Simulation summary

As measured, Ce2MgGe2 (P4/mbm) has a volume of 24.92 Å³/atom (diffraction). We ran r²SCAN on tetragonal Ce2MgGe2 (P4/mbm) and found that its volume is 24.9 Å³/atom.
We ran r²SCAN on monoclinic Ca4IrIn (C2/c) and found that its width of the energy range where the principal components of Re ε differ in sign is 0.00 eV and its average interband ε₂ between 800 and 2500 nm is 37.